{"formula": "CaC2-II", "xc": "PBEsol", "Hill-averaged shear modulus GH [GPa]": 17.92, "modulus of elasticity (Hill average) [GPa]": 48.46, "VRH Poisson's ratio": 0.352, "isotropic aggregate VP [km s⁻¹]": 5.879, "vt (polycrystal) [km s⁻¹]": 2.807}
{"formula": "BaLaAu2As2", "sg": "P-3m1", "xc": "PET-OMat-S (machine-learned potential)", "bulk modulus [GPa]": 62}
{"formula": "CdBiS2Br", "sg": "C2/m", "xc": "r2SCAN+D4", "frequency of the lowest Γ-point optical mode (negative values denote imaginary frequencies) [1/cm]": 33.04, "average ε∞": 7.529, "long-wavelength refractive index n∞ averaged over polarisation directions": 2.744}
{"formula": "CuAgZnGeS4", "sg": "I-4", "case": "+2.25% shear strain between [110] and [001]", "xc": "r2SCAN", "remark": "without LO-TO splitting", "highest phonon wavenumber at q = 0 (without LO–TO splitting) [1/cm]": 366}
{"formula": "B2 IrAl", "xc": "WC", "volume [Å3/atom]": 13}
{"formula": "In2GaAlAs3P", "sg": "Cm", "xc": "PBEsol", "calculated band gap [eV]": 0.4}
{"formula": "MoPt2Au", "sg": "P4/mmm", "case": "on the lattice of MoPt2Cu", "xc": "LDA+SOC", "calculated band gap [eV]": 0.0}
{"formula": "BaLaCd2Sn2", "sg": "P-3m1", "xc": "r2SCAN", "remark": "doubtful: it relaxed to a cell whose proportions differ from the given one's by over 8%", "density of states within about 0.2 eV of the Fermi energy [states/eV per atom]": 0.435, "direction-averaged Drude plasma frequency [eV]": 2.280, "intraband plasma frequency ωp (E ∥ ab) [eV]": 2.729, "intraband plasma frequency ωp (E ∥ c) [eV]": 0.838, "ρ × λ (directional average) [10⁻¹⁶ Ω m²]": 36.58, "(ρλ)_ab [10⁻¹⁶ Ω m²]": 26.25}
{"formula": "TaNi2Si2", "sg": "I4/mmm", "xc": "r2SCAN", "frequency of the lowest Γ-point optical mode (negative values denote imaginary frequencies) [1/cm]": 135.3}
{"formula": "InGa3SbAs3", "sg": "Pm", "xc": "r2SCAN+rVV10", "volume [Å3/atom]": 25}
{"formula": "GaTaO4", "sg": "F-43m", "case": "on the lattice of GaVO4", "xc": "r2SCANh+SOC", "calculated band gap [eV]": 6.4, "experiment": "unstrained GaTaO4 (P2/c): band gap = 4.61 eV (powder, diffuse reflectance)"}
{"formula": "Zn2SnO4", "sg": "I-42d", "xc": "mBJ", "calculated smallest direct gap [eV]": 2.770}